DFT results

Within DD-RSH-CAM, CH2ClI (space group Pna21) is found to have a calculated bandgap energy of 6.18 eV.
Sn2SeTe (space group Cm) (+1% uniaxial strain along [100], other dimensions held) was studied in r²SCAN+rVV10, where its calculated bandgap energy equals 0.43 eV.
Na₃SF (space group Pm-3m, #221) was studied in GW (G0W0@r²SCAN), where its calculated bandgap energy equals 4.97 eV.
Within r²SCAN+D3(BJ), C2CdN2Se2 (space group P21/c) is found to have a calculated bandgap energy of 3.04 eV.
Ta₃Pt₃Cu₄ (space group P3m1, #156) (on the lattice of Ta3Co3Cu4) was studied in DFT-PBEsol, where its calculated bandgap energy equals 0.00 eV.
Within DFT-PBEsol, Ta₈Nb₃ (space group C2/m, #12) (-3% biaxial strain in the (001) plane) is found to have a calculated bandgap energy of 0.00 eV.
Within DFT-HSE06, Nb₂Pd₄InGa (space group Pmmm, #47) (+6.75% shear strain between [001] and [100]) is found to have a calculated bandgap energy of 0.00 eV.
Within PBEsol+DMFT, CoNi₃In₂ (space group Cm, #8) is found to have a calculated bandgap energy of 0.00 eV.
Within rev-vdW-DF2, SiH₄ (space group C2/c, #15) is found to have a calculated bandgap energy of 5.87 eV.
Within DFT-PBEsol, Bi₂SbAsS₆Se₂ (space group P1, #1) is found to have a calculated bandgap energy of 1.12 eV.
Within DFT-HSE06, Ag₂CoI₄ (space group P-42m, #111) (spins 120° spiral) is found to have a calculated bandgap energy of 2.76 eV.
Within PBEsol+DMFT, CrNi3As2 (space group Ibam) is found to have a calculated bandgap energy of 0.00 eV.
trirutile Ta₂VO₆ (+2% biaxial strain in the (100) plane, other dimensions held) was studied in DFT-HSE06 (remark: not the ground state), where its calculated bandgap energy equals 1.43 eV.
Measurements on PbNbS3 (tetragonal) find a band gap of 0 eV (a metal, no gap). PbNbS₃ (space group Pm-3m, #221) was studied in DFT-HSE06, where its calculated bandgap energy equals 0.00 eV.
Within r²SCAN+rVV10, Hf₄SnS₈Te₂ (space group P3m1, #156) is found to have a calculated bandgap energy of 0.00 eV.
Within PBE0, GeSc₂S₂Te₂ (space group Imm2, #44) (+0.75% uniaxial strain along [010]) is found to have a calculated bandgap energy of 0.77 eV.
Within DFT-PBEsol, Na₂Ta₂Se₃S (space group P3m1, #156) (-2% biaxial strain in the (0001) plane) is found to have a calculated bandgap energy of 0.37 eV.
In the lab, CaAl2S4 (Fddd) shows an optical gap of 4.83 eV (at 13 K, by optical absorption, on a single crystal). CaAl₂S₄ (space group I422, #97) (+1.6% uniaxial strain along [100], other dimensions held) was studied in DFT-PBEsol, where its calculated bandgap energy equals 3.35 eV.
Within DFT-HSE06, LaCaPS (space group R-3m, #166) is found to have a calculated bandgap energy of 2.50 eV.
ZrSnPtSe₃Te₃ (space group Cm, #8) (+2.4% biaxial strain in the (100) plane, other dimensions held) was studied in r²SCAN+D3(BJ), where its calculated bandgap energy equals 0.00 eV.
Within DD-r²SCANH, double perovskite Sr₂AlTaO₆ (space group Fm-3m, #225) is found to have a calculated bandgap energy of 6.12 eV.
Within DFT-PBEsol, LiUFe₄Sb₄ (space group Cmmm, #65) is found to have a calculated bandgap energy of 0.00 eV.
Within DFT (LDA), BaSnBi2 (space group Cmcm) (+3% biaxial strain in the (100) plane, other dimensions held) is found to have a calculated bandgap energy of 0.00 eV.
Within B1WC, Sr₂CuF₆ (space group Cmce, #64) is found to have a calculated bandgap energy of 4.40 eV.